Calculated properties

formula, symmetry, case, lab value, theory, remark, result
In3GaS4Te2, Cm, at 3 GPa, -, r²SCAN, -, volume per atom 26.7 Å3/atom
TaW3S4Se4, Imm2, -2.4% biaxial strain in the (010) plane, -, r²SCAN+D3(BJ), -, a-axis length 3.195 Å; b-axis lattice constant 25.67 Å; lattice constant c 5.527 Å; density 8.622 g/cc; average nearest-neighbour interatomic distance 2.441 Å; smallest first-neighbour distance of sulfur 2.392 Å
MnPd5As, P4/mmm, spins up-up-down, -, WC, -, net spin moment 0.20 Bohr magnetons per atom
Ba₅Mn₅O₁₃, P4/m, -, -, r²SCAN+rVV10, -, net spin moment 0.83 Bohr magnetons per atom
CdGaBiSe, R3m, -, -, PET-OMat-S (machine-learned potential), -, shear modulus (VRH average) 17.33 GPa; aggregate Young's modulus Y (VRH) 45.03 GPa; C11 64.39 GPa; C12 25.62 GPa; C13 21.41 GPa; C33 70.71 GPa
Ga₃In₄As₄Sb₃, R3m, -, -, r²SCAN, -, a-axis length 4.329 Å; lattice constant c 74.17 Å; density 5.519 g/cc; average nearest-neighbour interatomic distance 2.567 Å; smallest first-neighbour distance of indium 2.645 Å; longest In bond length in the first coordination shell 2.838 Å
CuAuLi8, I41/a, -0.5% biaxial strain in the (001) plane, -, optPBE-vdW, -, calculated electronic band gap 0.00 eV
Ge6SSe2Te3, C2/m, -, -, r²SCAN, -, ΔEf -0.05 eV atom⁻¹
Ag₂TeCl₆, R3, "R3-ordered, unlike-pair fraction 33%", -, LDA, doubtful: it includes the strain energy of another functional's geometry, total energy with respect to the R3̄ configuration with 67% unlike-atom pairs 40.41 meV/atom
Nb₃VSe₁₀, Pm, -1% biaxial strain parallel to (001), -, r²SCAN+D3(BJ), -, a-axis length 8.054 Å; b-axis lattice constant 4.860 Å; lattice constant c 9.085 Å; density 5.229 g/cc; average nearest-neighbour interatomic distance 2.366 Å; smallest first-neighbour distance of niobium 2.276 Å
Ba3WO6, Fm-3m, at 15 GPa, -, r²SCAN, -, volume per atom 15.6 Å3/atom
Ge₂Si, I4/mmm, -, -, AM05, doubtful: it includes the strain energy of another functional's geometry, ΔEf 0.33 eV atom⁻¹
Pt₄Ag₃Sn, I4/mmm, -1.2% biaxial strain parallel to (110), -, PET-OMAD-S (machine-learned potential), -, volume per atom 15.9 Å3/atom
Cu2GeSe3, Cc, -, "band gap = 0.81 eV (300 K, optical absorption edge)", sX-LDA, -, calculated minimum vertical band gap 0.571 eV
Mg₄CdZnS₆, P2/m, -, -, PBEsol, -, CBM effective mass 0.30 m_0
C₂N₄O₄Te₃, C2/c, under uniaxial strain of +1.2% in the [010] direction, -, HSE06+D3, -, volume per atom 19.0 Å3/atom